In the lab, FeAs (westerveldite, Pnma) shows a formation enthalpy of -43.51 kJ/mol (298.15 K). When FeAs (space group No. 225) is calculated with WC (remark: not the ground state; doubtful: it includes the strain energy of another functional's geometry), the energy of formation is 0.22 eV per atom. In experiments on Cs2AgBiBr6 (Fm-3m), the C44 is 10.1 GPa (single crystal, 293 K, Brillouin light scattering). When Cs2AgBiBr6 (space group No. 225) is calculated with PBEsol, the elastic constant C44 is 7.28 GPa, the Poisson's ratio (Hill average) is 0.341, the longitudinal speed of sound in a polycrystal is 2.806 km/s, the transverse speed of sound in a polycrystal is 1.380 km/s and the elastic Debye temperature is 141.0 K. When MgCl2 (P-3m1) is measured, the volume is 22.68 Å³/atom (diffraction). We ran PBEsol on MgCl2 (space group No. 194) and found that its volume is 25.6 Å³ per atom. When Ba3ZrOsO7 (space group I4mm) is calculated with SevenNet-0 (machine-learned potential), the volume is 15.9 Å³ per atom. We ran PBE on Cr4Zr4Si7 (space group No. 139) and found that its net moment is 0.00 μB per atom. When ScTiCu2 (space group P4/mmm) (-2.4% biaxial strain in the (001) plane) is calculated with LDA, the net moment is 0.09 μB per atom. When CoPtGeSi (space group No. 4) is calculated with r2SCAN, the density of states within about 0.2 eV of the Fermi level is 0.359 states/eV per atom. We ran LAK on Al2TaNbO8 (space group I-4) (remark: doubtful) and found that its hole mass (harmonic mean over directions) is 1.071 m_e. We ran GFN1-xTB (tight binding) on ordered Si0.5Ge0.5 (space group No. 44) (+1.6% uniaxial deformation along [100]) and found that its calculated smallest direct gap is 0.202 eV. When ZrHfMn (space group No. 74) is calculated with r²SCAN+rVV10, the density of states within about 0.2 eV of the Fermi level is 0.878 states/eV per atom. When CuBiO2 (space group No. 99) is calculated with SevenNet-l3i5 (machine-learned potential), the volume is 14.7 Å³ per atom. When A15 Ta3Au (space group Pm-3n) is calculated with PET-OMat-S (machine-learned potential) (remark: without LO-TO splitting), the top optical phonon is 220 cm⁻¹. When InGa2P2As (space group No. 156) is calculated with HSE06, the calculated smallest direct gap is 1.077 eV. We ran PBE on BaYAgCuO5 (space group No. 99) (+1% biaxial strain parallel to (001), zero out-of-plane strain) and found that its spin polarisation near the Fermi level is -8.31 %, its largest spin moment on one atom is 0.195 μB, its energy relative to the unstrained cell is 2.419 meV/atom and its mean in-plane stress, positive in tension is 3.188 GPa. When Al2Cu (θ, I4/mcm) is measured, the density is 4.36 g/cm³. When Al2Cu (space group No. 164) is calculated with PBEsol, the lattice constant a is 2.832 Å, the lattice constant c is 6.193 Å, the density is 4.536 g/cm³, the mean distance to the nearest neighbour is 2.547 Å, the shortest distance from Al to its first shell of neighbours is 2.547 Å and the longest distance from Al to its first shell of neighbours is 2.832 Å. We ran PBEsol on Ag2TaNbO6 (space group No. 146) and found that its hole mass (harmonic mean over directions) is 1.658 m_e.